Q: What does GGA-PBEsol give for ordered Hf₀.₅Ti₀.₅GeO₄ in No. 25?
A: The theoretical smallest direct gap is 2.231 eV.

Task: estimate the HSE06@PBE result for In₂Te₃ in No. 169.
Answer: theoretical smallest direct gap 1.495 eV
In the lab, In2Te3 (F-43m) shows a smallest direct gap of 1.14 eV (298 K).

Q: What does PET-MAD-S 1.6+D3(BJ) (machine-learned potential) give for Cd₃STe₂ in No. 8?
A: The volume is 31.1 Å³ per atom.

Task: estimate the GGA-PBEsol result for FePd in P63/mmc (+2% biaxial strain in the (0001) plane).
Answer: volume 13.6 Å³ per atom

Q: What does PW91 give for Fe₂CoNi in No. 123 (-0.5% biaxial strain in the (001) plane) (remark: doubtful)?
A: The volume is 11.3 Å³ per atom.

Task: estimate the GGA-PBEsol result for ordered Na₀.₅Li₀.₅Ta₀.₅Nb₀.₅O₃ in No. 146.
Answer: lattice constant a 5.281 Å, lattice constant c 14.85 Å, density 5.554 g/cm³ and mean distance to the nearest neighbour 1.977 Å

Q: What does r2SCAN meta-GGA give for ordered Cd₀.₂Hg₀.₄Zn₀.₄S in No. 44 (-1.5% biaxial strain in the (010) plane)?
A: The lattice constant a is 3.942 Å, the lattice constant b is 20.62 Å, the lattice constant c is 5.589 Å, the density is 5.882 g/cm³, the mean distance to the nearest neighbour is 2.405 Å and the shortest distance from Hg to its first shell of neighbours is 2.536 Å.

Task: estimate the GGA-PBEsol result for Ga₂InAsSb₂ in No. 156.
Answer: density of states within about 0.2 eV of the Fermi level 0.075 states/eV per atom

Q: What does optB86b-vdW give for LiCu₄PAs₂ in No. 123 (remark: doubtful: it includes the strain energy of another functional's geometry)?
A: The energy of formation is 0.03 eV per atom.

Q: What does GGA-PBEsol give for CuAlCr4S8 in F-43m (+2% biaxial strain in the (111) plane)?
A: The lattice constant a is 9.896 Å, the density is 3.807 g/cm³, the mean distance to the nearest neighbour is 2.307 Å, the shortest distance from Al to its first shell of neighbours is 2.275 Å, the longest distance from Al to its first shell of neighbours is 2.299 Å and the strain normal to the (111) plane is -1.627 %.
In experiments on unstrained CuAlCr4S8 (F-43m), a = 9.941 Å (300 K, synchrotron powder XRD).

Q: What does GGA-PBEsol give for InGa₄BN₆ in No. 156?
A: The density is 6.082 g/cm³, the mean distance to the nearest neighbour is 1.862 Å, the lattice constant a is 3.146 Å, the lattice constant c is 15.56 Å and the mean distance from the B site to its 4 nearest neighbours is 1.791 Å.

Task: estimate the PBE+D3(BJ) result for TiS₂ in No. 164 (remark: without LO-TO splitting).
Answer: top optical phonon 384 cm⁻¹

Q: What does HSE06@PBE give for BaHfO₂F₂ in No. 160 (at 1.5 GPa)?
A: The theoretical band gap is 6.41 eV.

Task: estimate the GGA-PBE result for ordered Ga₀.₅Al₀.₅N in No. 156 (+1.5% uniaxial strain along [0001], other dimensions held).
Answer: hole mass (harmonic mean over directions) 0.682 m_e, energy relative to the unstrained cell 2.738 meV/atom and uniaxial stress, positive in tension 5.369 GPa

Task: estimate the GGA-PBE result for Ti₂N₂O in No. 139 (remark: doubtful).
Answer: mean electron mass 0.27 electron masses

Q: What does rigid-ion Morse (force field) give for BaAl₂SnO₆ in No. 121?
A: The volume is 10.9 Å³ per atom.

Task: estimate the HSE06 hybrid DFT result for Cs2LiLuCl6 in R-3m.
Answer: theoretical smallest direct gap 6.825 eV

Task: estimate the r2SCAN meta-GGA result for double perovskite Ba2ScTaO6 in Fm-3m.
Answer: theoretical band gap 3.61 eV
In the lab, it shows a band gap of 4.66 eV (powder, diffuse reflectance).

Q: What does PBE+D3 give for ordered Ge₀.₅Si₂.₅N₄ in No. 6?
A: The theoretical band gap is 3.90 eV.

Q: What does DFT-LDA give for Cr2AlNbSe6 in R3 (remark: doubtful: it includes the strain energy of another functional's geometry)?
A: The energy of formation is -0.57 eV per atom.

Task: estimate the AM05 result for ordered Hf₀.₅Zr₀.₅GeO₄ in No. 82 (-2% biaxial strain in the (001) plane).
Answer: theoretical band gap 3.96 eV

Task: estimate the PW91 result for beta-GaN (+2.4% biaxial strain in the (110) plane).
Answer: energy relative to the unstrained cell 16.16 meV/atom and mean in-plane stress, positive in tension 8.733 GPa

Task: estimate the rev-vdW-DF2 result for Mo3WS8 in Imm2 (-1% biaxial strain in the (010) plane).
Answer: volume 17.6 Å³ per atom

Task: estimate the MACE-MPA-0+D3(BJ) (machine-learned potential) result for ordered Sn₀.₂₅Ge₀.₅Si₀.₂₅O₂ in No. 35.
Answer: shear modulus (Hill average) 133.0 GPa and Young's modulus (Hill average) 333.5 GPa